Calculated properties

According to PBE+D3(BJ), Se substituting for I (site 1 of 2) in β-BiI (C2/m) (1 in 12) has a theoretical largest energy gap near the Fermi level of 0.440 eV and a theoretical energy gap between occupied and unoccupied states of 0.000 eV. In the lab, undoped BiI (C2/m) shows a band gap of 0.09 eV (ARPES). At the HSE06@PBE level, In2GaAlO6 (R3) shows a theoretical largest energy gap near the Fermi level of 3.769 eV and a theoretical energy gap between occupied and unoccupied states of 3.769 eV. According to HSE06@PBE, Cd(Hg) (site 2 of 2) in monoclinic Hg1 S2 Zn1 (Cm, monoclinic) (1 in 9) has a theoretical largest energy gap near the Fermi level of 1.607 eV and a theoretical energy gap between occupied and unoccupied states of 1.607 eV. At the PBE0@PBE level, Ga substituting for Bi (site 2 of 4) in a sheet of Bi4SSe5 (1 in 8) shows a theoretical largest energy gap near the Fermi level of 2.188 eV and a theoretical energy gap between occupied and unoccupied states of 2.188 eV. According to HSE06@PBE, a neutral O vacancy (site 1 of 2) in GaAlO3 (R32) (40-atom cell) has a theoretical largest energy gap near the Fermi level of 4.429 eV and a theoretical energy gap between occupied and unoccupied states of 4.429 eV. As measured, GaAlO3 (alloy, R-3c) has a band gap of 6.45 eV (film, XPS energy-loss onset). At the PBE+D3(BJ) level, Pb(Bi) in rhombohedral bismuth telluride (R-3m, rhombohedral) (25% Pb) shows a theoretical largest energy gap near the Fermi level of 0.266 eV and a theoretical energy gap between occupied and unoccupied states of 0.000 eV. When undoped Bi2Te3 (tellurobismuthite, R-3m) is measured, the band gap is 0.15 eV. According to PBE, rhombohedral Al1 As2 In1 (R3m, rhombohedral) has a theoretical largest energy gap near the Fermi level of 0.657 eV and a theoretical energy gap between occupied and unoccupied states of 0.657 eV. At the PBE level, Ag substituting for Hg in HgTe (P3221) (1 in 12) shows a theoretical largest energy gap near the Fermi level of 0.325 eV and a theoretical energy gap between occupied and unoccupied states of 0.000 eV. Experiment gives undoped HgTe (phase not stated) a band gap of 0.0 eV (zero-gap material). At the HSE06 level, Ga(Si) in monoclinic zirconium silicate (C2, monoclinic) (25% Ga) shows a theoretical largest energy gap near the Fermi level of 3.099 eV, a theoretical energy gap between occupied and unoccupied states of 2.606 eV, a total spin moment per cell of 1 μ_B and a maximum spin magnetic moment on a single atom of 0.444 μ_B. Measurements on undoped ZrSiO4 (phase not stated) find a band gap of 6.5 eV (approximate). According to PBE+D3, Hg substituting for In (next to 1 In and 3 Se) in In2Ga2S3Se (P3m1) (under +1.5% of biaxial strain in the (0001) plane, 1 in 8) has a theoretical largest energy gap near the Fermi level of 0.336 eV and a theoretical energy gap between occupied and unoccupied states of 0.000 eV. At the HSE06@PBE level, O(i)^0 in alpha-Bi2SeO5 (Aem2, orthorhombic) (32-atom cell) shows a theoretical largest energy gap near the Fermi level of 4.066 eV and a theoretical energy gap between occupied and unoccupied states of 4.066 eV. At the GLLB-SC level, V(Te)^0 in cadmium telluride (32-atom cell) shows a theoretical largest energy gap near the Fermi level of 1.908 eV and a theoretical energy gap between occupied and unoccupied states of 1.908 eV. In experiments on undoped CdTe (sphalerite, F-43m), the band gap is 1.5 eV (at Γ). According to PBE, Zn substituting for Al in AlVO4 (I-4m2) (1 in 5) has a theoretical largest energy gap near the Fermi level of 0.668 eV and a theoretical energy gap between occupied and unoccupied states of 0.000 eV. According to HSE06@PBE, N(O) (4-fold site) in monoclinic zirconia (1 in 16) has a theoretical largest energy gap near the Fermi level of 3.095 eV, a theoretical energy gap between occupied and unoccupied states of 1.869 eV, a total spin moment per cell of 1 μ_B and a maximum spin magnetic moment on a single atom of 0.226 μ_B. In experiments on undoped ZrO2 (monoclinic, P21/c), the band gap is 5.83 eV (direct). According to WC, monoclinic Al7 N8 Sc1 (Pm, monoclinic) has a theoretical largest energy gap near the Fermi level of 3.724 eV and a theoretical energy gap between occupied and unoccupied states of 3.724 eV. According to r²SCAN+D3(BJ), As(P)^0 in orthorhombic As2 Ga1 In2 P1 (Imm2, orthorhombic) (30-atom cell) has a theoretical largest energy gap near the Fermi level of 0.502 eV and a theoretical energy gap between occupied and unoccupied states of 0.502 eV.